Computed values

r2SCAN+U gives CoVO$_{4}$ (C2) a density of 3.01 g/cm³ and an energy above competing phases of 105 meV/atom.

DFT-r2SCAN gives KNi$_{5}$As$_{3}$ (Cmcm) a volume of 15.0 Å³/atom.

r2SCAN+rVV10 gives K$_{2}$SeAt$_{6}$ (P4/mnc) an energy of formation of -0.61 eV/atom.

DFT-HSE06 predicts that RbZn$_{4}$As$_{3}$ (R-3m) has a calculated least direct gap of 0.64 eV. In experiments on RbZn4As3 (P4/mmm), the band gap is 0.58 eV (polycrystal, Arrhenius fit of intrinsic resistivity above 595 K).

DFT-r2SCAN gives AgMnCl$_{3}$ (Cmcm) an energy of formation of -1.20 eV/atom.

r2SCAN+rVV10 gives CrSbTe (P2$_{1}$/c) a volume of 25.0 Å³/atom.

r2SCAN linear response, mean field predicts that TiCl3 (C2/m) has a mean-field Néel temperature by linear response of 89 K.

DFT-r2SCAN predicts that GeSi2O6 (P4/mmm) has a calculated least direct gap of 5.33 eV.

DFT-r2SCAN gives EuPd (Cmcm) a net moment of 3.48 μB/atom.

DFT-r2SCAN predicts that CaB2 (P6/mmm) (no spin) has an energy of formation of -0.21 eV/atom.

DFT-r2SCAN predicts that LiSc$_{2}$HfC$_{2}$ (P6$_{3}$/mmc) has an energy of formation of -0.62 eV/atom.

DFT-r2SCAN predicts that Mn$_{5}$Co$_{3}$Sb$_{4}$ (P-43m) has an energy of formation of -0.13 eV/atom.

DFT-PBE predicts that UPS (P4/nmm) has a density of 8.85 g/cm³, an energy above competing phases of -56 meV/atom, a cohesive energy of 5.45 eV/atom and a states at Fermi level of 2.05 per eV per atom.

r2SCAN+U predicts that NaCoVSiO6 (C2) has a volume of 11.6 Å³/atom.

DFT-HSE06 gives FePdF5 (P-1) a calculated band gap of 3.76 eV.

DFT-HSE06 gives thorium ditelluride (R-3m) a calculated band gap of 1.65 eV.